* wolframite-type MgMoO₄: HSE06+D3 electronic part of the relative permittivity (εel) 4.22
* 1T-ZrS₂: HSEsol electronic part of the relative permittivity (εel) 7.33; vs expt.: electronic permittivity 9.23 (in the basal plane, infrared reflectivity)
* monoclinic double perovskite Sr₂InNbO₆: r2SCANh electronic part of the relative permittivity (εel) 4.12
* Ba3Sr2Ti5O15 (space group C2/m): revPBE+D3 electronic part of the relative permittivity (εel) 6.47
* Dy₃Ga₅O₁₂ (space group Ia-3d): r2SCANh electronic part of the relative permittivity (εel) 3.70
* ceria (CeO2) (space group Fm-3m): HSE06 electronic part of the relative permittivity (εel) 5.69; vs expt.: electronic permittivity 5.31 (fluorite)
* CsCl-type CsBr: revPBE+D3 electronic part of the relative permittivity (εel) 2.92; vs expt.: electronic permittivity 2.78
* natisite-type Li₂TiGeO₅: PBE+D3 electronic part of the relative permittivity (εel) 3.75
* zinc-blende CdTe: r2SCAN+rVV10 electronic part of the relative permittivity (εel) 7.47; vs expt.: electronic permittivity 7.194
* 3C-SiC (space group F-43m): BLYP electronic part of the relative permittivity (εel) 6.78; vs expt.: electronic permittivity 6.5 (3C)
* monoclinic Bi₃FeMo₂O₁₂: PBE electronic part of the relative permittivity (εel) 6.10
* rutile TiO₂: r2SCAN electronic part of the relative permittivity (εel) 6.98; vs expt.: electronic permittivity 7.33 (rutile, low temperature)
* rock-salt CsF (space group Fm-3m): HSE06+D3 electronic part of the relative permittivity (εel) 2.26; vs expt.: electronic permittivity 2.16 (293 K)
* NdPO₄ (space group P2₁/c): B3LYP electronic part of the relative permittivity (εel) 3.13
* BaGa₂Si₂O₈ (space group C2/c): revPBE+D3 electronic part of the relative permittivity (εel) 2.84
* thenardite (Na2SO4) (space group Fddd): r2SCAN0 electronic part of the relative permittivity (εel) 2.11
* cubic CdF₂, on the r2SCAN structure: HSE06 (remark: on the structure from r²SCAN) electronic part of the relative permittivity (εel) 2.51; vs expt.: electronic permittivity 2.4
* spinel CoCr₂O₄ (space group Fd-3m): PBEsol+U (remark: on the crystal relaxed again in that, with a U of 3.32 eV on Co and 2.8 eV on Cr) electronic part of the relative permittivity (εel) 6.08
* cubic Na₂WO₄: revPBE+D3 electronic part of the relative permittivity (εel) 2.80
* Ni3(BO3)2 (space group Pnnm): revPBE electronic part of the relative permittivity (εel) 6.10
* PrScO3 (space group Pnma): r2SCAN0 electronic part of the relative permittivity (εel) 4.08
* zinc-blende InP (space group F-43m), on the r2SCAN+rVV10 structure: r2SCAN+rVV10 with independent particles and HSE06's gap electronic part of the relative permittivity (εel) 9.13; vs expt.: electronic permittivity 9.55 (zincblende)
* Mn4Nb2O9 (space group P-3c1): PBE electronic part of the relative permittivity (εel) 7.64
* CaF2 (space group Fm-3m): LDA electronic part of the relative permittivity (εel) 2.37; vs expt.: electronic permittivity 2.05